Computed values

compound & symmetry & system & functional & result & expt. \\
\hline
SrZn2 & I41/amd & - & r2SCAN+SOC & volume 25.3 Å³ per atom & SrZn2 (Imma): volume 24.28 Å³/atom (diffraction) \\
ordered NbGa0.5Al1.5 & R-3m, rhombohedral & at the lattice parameters of Hf2GaAl3 & LDA & density of states within about 0.2 eV of the Fermi level 0.654 states/eV per atom & - \\